rev-vdW-DF2 predicts that a sheet of WTe2 (tungsten ditelluride) (180°-twisted bilayer, Te-on-W stacking) has a lattice constant a of 3.534 Å, a mean NN distance of 2.735 Å, a thickness d from the bottommost to the topmost atom of 10.70 Å and a center-to-center interlayer distance of 7.053 Å.

PBE+D3(BJ) predicts that a sheet of ordered In0.5Ga0.5S (180°-twisted bilayer, S-on-Ga stacking) has a lattice constant a of 3.722 Å, a mean NN distance of 2.443 Å, a thickness d from the bottommost to the topmost atom of 12.89 Å and a center-to-center interlayer distance of 7.949 Å.

PBE predicts that ordered CdS0.5Se0.5 [P-4m2, No. 115] has a lattice constant a of 4.289 Å, a cell parameter along the c axis of 6.067 Å, a mass per unit volume of 4.997 g/cm³, a mean NN distance of 2.606 Å and an average distance from Cd to its 4 nearest neighbors of 2.627 Å.

As measured, LuPtBi (F-43m) has a = 6.578 Å (single crystal, X-ray diffraction). PBE gives half-Heusler LuPtBi [F-43m] a lattice constant a of 6.667 Å, a mass per unit volume of 12.98 g/cm³, a mean NN distance of 2.887 Å and an average distance from Lu to its 4 nearest neighbors of 2.887 Å.

PBEsol gives LiMgAs [P4/nmm] a lattice constant a of 3.926 Å, a cell parameter along the c axis of 6.695 Å, a mass per unit volume of 3.416 g/cm³, a mean NN distance of 2.611 Å and an average distance from As to its 9 nearest neighbors of 2.715 Å.

PBE+D3(BJ) predicts that a sheet of CdCl2 (two layers, parallel, Cl over Cl) has a lattice constant a of 3.841 Å, a mean NN distance of 2.657 Å, a thickness d from the bottommost to the topmost atom of 9.476 Å and a center-to-center interlayer distance of 6.548 Å.

PBE+D3(BJ) gives a sheet of HfSe2 (hafnium diselenide) (parallel-stacked bilayer, Se on top of Hf) a lattice constant a of 3.728 Å, a mean NN distance of 2.673 Å, a thickness d from the bottommost to the topmost atom of 9.448 Å and a center-to-center interlayer distance of 6.276 Å.

PBEsol predicts that Ga3InAs2Sb2 [Pm, No. 6] has a lattice constant a of 6.946 Å, a length of lattice vector b of 4.232 Å, a cell parameter along the c axis of 7.325 Å, a mass per unit volume of 5.532 g/cm³, a mean NN distance of 2.527 Å and a lattice angle β of the conventional cell of 90.14 °.

Experiment gives CoMnSi (P63/mmc) a = 4.03, c = 5.29 Å (hexagonal Ni2In type, 1273 K). PBEsol predicts that CoMnSi [P63/mmc, No. 194] has a lattice constant a of 3.919 Å, a cell parameter along the c axis of 4.910 Å, a mass per unit volume of 7.219 g/cm³, a mean NN distance of 2.327 Å and an average distance from Co to its 11 nearest neighbors of 2.468 Å.

In the lab, YNbO4 (β-fergusonite, C2/c) shows a density of 5.57 g/cm³ (calculated from cell). PBE predicts that YNbO4 (yttrium niobate) [P21, No. 4] has a lattice constant a of 5.236 Å, a length of lattice vector b of 5.211 Å, a cell parameter along the c axis of 5.417 Å, a mass per unit volume of 5.583 g/cm³, a mean NN distance of 2.012 Å and a lattice angle β of the conventional cell of 98.33 °.

PBE+D3(BJ) gives a sheet of In2S3 (indium sulfide) (double layer, interlayer rotation 180°, S–S eclipsed across the interface) a lattice constant a of 3.801 Å, a mean NN distance of 2.583 Å, a thickness d from the bottommost to the topmost atom of 15.69 Å and a center-to-center interlayer distance of 9.641 Å.

Measurements on Nb2GaC (P63/mmc) find a = 3.13 Å (H phase (Cr2AlC type)) and a density of 7.73 g/cm³ (theoretical density from lattice parameters). PBE predicts that MAX-phase niobium gallium carbide has a lattice constant a of 3.142 Å, a cell parameter along the c axis of 13.61 Å, a mass per unit volume of 7.638 g/cm³, a mean NN distance of 2.348 Å and an average distance from Ga to its 12 nearest neighbors of 2.992 Å.

PBE+D3(BJ) gives a sheet of HfS2 (hafnium disulfide) (parallel-stacked bilayer, S on top of Hf) a lattice constant a of 3.607 Å, a mean NN distance of 2.539 Å, a thickness d from the bottommost to the topmost atom of 8.837 Å and a center-to-center interlayer distance of 5.931 Å.

PBEsol gives ZnFeSb2 [P-3m1, No. 164] a lattice constant a of 4.148 Å, a cell parameter along the c axis of 5.080 Å, a mass per unit volume of 8.000 g/cm³, a mean NN distance of 2.574 Å and an average distance from Zn to its 8 nearest neighbors of 2.758 Å.

As measured, GaTi2C (P63/mmc) has a = 3.063, c = 13.312 Å (single crystal, X-ray diffraction). PBEsol predicts that GaTi2C MAX phase [P63/mmc, No. 194] has a lattice constant a of 3.045 Å, a cell parameter along the c axis of 13.30 Å, a mass per unit volume of 5.519 g/cm³, a mean NN distance of 2.272 Å and an average distance from Ga to its 12 nearest neighbors of 2.927 Å.

rev-vdW-DF2 gives a sheet of MoTe2 (molybdenum ditelluride) (180°-twisted bilayer with Te in the hollow position) a lattice constant a of 3.535 Å, a mean NN distance of 2.730 Å, a thickness d from the bottommost to the topmost atom of 10.84 Å and a center-to-center interlayer distance of 7.216 Å.

rev-vdW-DF2 predicts that a sheet of B2CTe (two layers, parallel, B over B) has a lattice constant a of 3.071 Å, a mean NN distance of 1.801 Å, a thickness d from the bottommost to the topmost atom of 9.176 Å and a center-to-center interlayer distance of 6.061 Å.

PBE+D3(BJ) gives a sheet of ScSbSeTe2 (bilayer, one layer rotated by 180°, Se over deeper-lying Te) a lattice constant a of 4.084 Å, a mean NN distance of 2.846 Å, a thickness d from the bottommost to the topmost atom of 16.97 Å and a center-to-center interlayer distance of 9.962 Å.

r²SCAN predicts that Hf2GeSiO8 [I-4, No. 82] has a lattice constant a of 4.780 Å, a cell parameter along the c axis of 10.45 Å, a mass per unit volume of 8.147 g/cm³, a mean NN distance of 1.781 Å and an average distance from Hf to its 8 nearest neighbors of 2.186 Å.

PBE+D3(BJ) predicts that VSnSe4 [P2/m] has a lattice constant a of 5.680 Å, a length of lattice vector b of 3.557 Å, a cell parameter along the c axis of 6.651 Å, a mass per unit volume of 6.003 g/cm³, a mean NN distance of 2.537 Å and a lattice angle β of the conventional cell of 91.80 °.

PBE+D3(BJ) predicts that a sheet of SiSSe (two layers, parallel, Se over Se) has a lattice constant a of 3.373 Å, a mean NN distance of 2.372 Å, a thickness d from the bottommost to the topmost atom of 8.660 Å and a center-to-center interlayer distance of 5.899 Å.

PBEsol predicts that Zn2MgCdS4 [P3m1, No. 156] has a lattice constant a of 3.915 Å, a cell parameter along the c axis of 12.89 Å, a mass per unit volume of 3.841 g/cm³, a mean NN distance of 2.363 Å and an average distance from S to its 4 nearest neighbors of 2.406 Å.

PBE gives Al2In2AsSb3 [Pmm2, No. 25] a lattice constant a of 4.451 Å, a length of lattice vector b of 8.950 Å, a cell parameter along the c axis of 6.297 Å, a mass per unit volume of 4.792 g/cm³, a mean NN distance of 2.663 Å and an average distance from Al to its 4 nearest neighbors of 2.668 Å.

PBE gives In2GaSb3 [I-4m2] a lattice constant a of 4.596 Å, a cell parameter along the c axis of 19.49 Å, a mass per unit volume of 5.362 g/cm³, a mean NN distance of 2.794 Å and an average distance from In to its 4 nearest neighbors of 2.854 Å.